Calculated properties

orthorhombic Si3GeSn2 in Imm2, #44, +2% uniaxial strain along [010]; PET-OMat-S (machine-learned potential); cell volume per atom: 26 Å³ per atom
tetragonal HgIn2S4 in P-42m, #111; r2SCAN meta-GGA; cell volume per atom: 26 Å³ per atom; vs measured: HgIn2S4 (Fd-3m): volume 22.57 Å³/atom (diffraction)